Ga2AlNAs2 in I-4m2 by DFT-LDA (remark: without LO-TO splitting) → ω_max(Γ) 470 1/cm
GaSbSe2Te, 2D sheet by DFT (PBE) (remark: without LO-TO splitting) → ω_max(Γ) 210 1/cm
rhombohedral ZnGeN2 in R3m, at 2.5 GPa by DFT (PBEsol) (remark: without LO-TO splitting) → ω_max(Γ) 778 1/cm [experimental value: ZnGeN2 (Pna21) at ambient pressure: highest zone-centre phonon 785.9 cm⁻¹ (single crystal, polarized micro-Raman)]
tetragonal calcium zinc oxide CaZnO2 in P-4m2 by SevenNet-0 (machine-learned potential) (remark: without LO-TO splitting) → ω_max(Γ) 454 1/cm
orthorhombic SnSi3O8 in Cmmm, +2.4% axial strain in the [100] direction by DFT (PBEsol) (remark: without LO-TO splitting) → ω_max(Γ) 891 1/cm
hexagonal tantalum barium selenide TaBaSe2 in P-6m2 by PET-OMAD-S (machine-learned potential) (remark: without LO-TO splitting) → ω_max(Γ) 258 1/cm
tetragonal EuPd2PAs in P4mm by SevenNet-l3i5 (machine-learned potential) (remark: without LO-TO splitting) → ω_max(Γ) 291 1/cm
trigonal Zn3Se2Te in P3m1 by PET-MAD-S 1.6 (machine-learned potential) (remark: without LO-TO splitting) → ω_max(Γ) 239 1/cm